{"formula": "W2MoGe3Si3", "sg": "Fmm2", "case": "Ga substituting for Si (next to 1 Ge, 4 Mo, 4 Si and 1 W), 1 in 12", "xc": "r2SCAN+SOC", "remark": "doubtful: it includes the strain energy of another functional's geometry", "energy of substitution [eV]": 0.44}
{"formula": "Be1 Ge1 N2(010) surface", "sg": "Pna2₁, no. 33", "case": "thickness t = 11.8 Å", "xc": "DFT-HSE06", "calculated E_g [eV]": 4.00, "measured": "bulk Be1 Ge1 N2 (Pmc21): band gap = 4.9 eV (powder, diffuse reflectance)"}
{"formula": "Cu1 La1 Ni3", "sg": "Imma, no. 74", "case": "V_Ni⁰ center (8-fold site), 30 atoms per supercell, pure elements as reference", "xc": "WC", "remark": "doubtful: it includes the strain energy of another functional's geometry", "formation enthalpy [eV]": 1.05}
{"formula": "kermesite (Sb2OS2)", "sg": "P-1", "case": "sheet, 2 layers", "xc": "HSE06+D3(BJ)", "ionisation energy [eV]": 5.77}
{"formula": "Ag2Pd3Sn", "sg": "C2/m", "case": "(010) surface, 8.3 Å film", "xc": "DFT-r2SCAN", "mean density of states in a window of roughly ±0.2 eV centred on E_F [states/eV per atom]": 0.429}
{"formula": "Fe2 Mn1 N1 Zn1", "sg": "P4/mmm, no. 123", "xc": "DFT-PBEsol", "a-axis length [angstrom]": 3.709, "lattice constant c [angstrom]": 3.701}
{"formula": "Co2 Ru1 Ta1(100) surface", "sg": "I4/mmm, no. 139", "case": "thickness t = 3.7 Å", "xc": "DFT (LDA)", "total magnetic moment per atom [μ_B/atom]": 0.13}
{"formula": "YVO4", "sg": "I41/amd", "xc": "PBE0", "calculated width of the largest electronic gap close to E_F [eV]": 5.354, "calculated energy gap between occupied and unoccupied states [eV]": 5.354, "measured": "band gap = 3.8 eV"}
{"formula": "RbLi2YCl6", "sg": "R-3", "case": "neutral Cl vacancy, 40-atom cell", "xc": "r2SCAN+D3(BJ)-ATM", "total spin magnetic moment of the cell [Bohr magnetons]": 1, "largest on-site spin moment [Bohr magnetons]": 0.162}
{"formula": "BaCoSe2O8", "sg": "C2/m", "xc": "PBEsol+SOC", "largest on-site spin moment [Bohr magnetons]": 2.569, "maximum absolute m_orb over all atomic sites [Bohr magnetons]": 0.123}
{"formula": "Ca1 Sc2 Zn9", "sg": "C2/m, no. 12", "xc": "MACE-MPA-0 (machine-learned potential)", "atomic volume [A^3/atom]": 17.1}
{"formula": "Ca1 La2 Te3", "sg": "P-3m1, no. 164", "xc": "HISS", "mean density of states in a window of roughly ±0.4 eV centred on E_F [states/eV per atom]": 0.355}
{"formula": "Ga11 Ge6 O30 Sc1", "sg": "P1, no. 1", "xc": "MACE-MPA-0 (machine-learned potential)", "Voigt–Reuss–Hill shear modulus [GPa]": 57.20, "Young's modulus E in the Hill approximation [GPa]": 151.4, "highest zone-center phonon frequency of the computed cell [cm^-1]": 818.1, "ΔE_mix vs. C2/c Sc₂GeO₅ and C2/c Ga₂GeO₅ [meV per atom]": 7.671, "Hill-averaged Poisson ratio": 0.324, "polycrystalline longitudinal elastic wave velocity v_l [km/s]": 6.517}
{"formula": "Cr1 Mn3 V4(110) surface", "sg": "P4/mmm, no. 123", "case": "thickness t = 8.0 Å", "xc": "SevenNet-0 (machine-learned potential)", "surface energy per unit area [J m⁻²]": 2.87}
{"formula": "monoclinic LaTaO₄", "sg": "P2₁/c, no. 14", "case": "Cd_Ta center, substituted fraction x = 1/4", "xc": "DFT-r2SCAN", "remark": "doubtful", "total spin magnetic moment of the cell [Bohr magnetons]": 1}
{"formula": "TaMoSe4", "sg": "Pm", "xc": "r2SCAN+D3(BJ)", "enthalpy of formation [eV per atom]": -0.83}
{"formula": "In2Ga3AsSb4", "sg": "Imm2", "case": "(010) surface, 4.4 Å film", "xc": "HISS", "electron affinity (EA) [eV]": 4.00}
{"formula": "As2 Hf1 La2 O2 Ru1", "sg": "P-4m2, no. 115", "xc": "DFT-r2SCAN", "mean density of states in a window of roughly ±0.4 eV centred on E_F [states/eV per atom]": 0.257}
{"formula": "Hg1 Se1 Te3 Zn3", "sg": "R3m, no. 160", "xc": "PET-OMat-S (machine-learned potential)", "enthalpy of formation [eV per atom]": -0.41}
{"formula": "F5 Rb2 Ti1(010) surface", "sg": "Immm, no. 71", "case": "thickness t = 12.6 Å", "xc": "r2SCAN+D3(BJ)-ATM", "total magnetic moment per atom [μ_B/atom]": 0.12}
{"formula": "C1 Cr1 Mn1 Sc2 Si2", "sg": "Cm, no. 8", "xc": "DFT-r2SCAN", "remark": "doubtful", "atomic volume [A^3/atom]": 14.5}
{"formula": "Ni7 Pd3", "sg": "P-6m2, no. 187", "xc": "PET-OMat-S (machine-learned potential)", "Voigt–Reuss–Hill shear modulus [GPa]": 55.85, "Young's modulus E in the Hill approximation [GPa]": 152.3, "elastic stiffness constant C11 [GPa]": 286.3, "elastic stiffness constant C12 [GPa]": 160.3, "elastic stiffness constant C13 [GPa]": 123.7, "elastic stiffness constant C33 [GPa]": 291.7}
{"formula": "O4 V2 Zn1", "sg": "R3m, no. 160", "case": "Vac_O⁰ center (site 4 of 4), 28-atom simulation cell", "xc": "WC", "total spin magnetic moment of the cell [Bohr magnetons]": 16, "largest on-site spin moment [Bohr magnetons]": 2.120}
{"formula": "Al1 C4 Cs2 Ga1 O12", "sg": "P-1, no. 2", "xc": "MACE-MPA-0 (machine-learned potential)", "enthalpy of formation [eV per atom]": -1.93}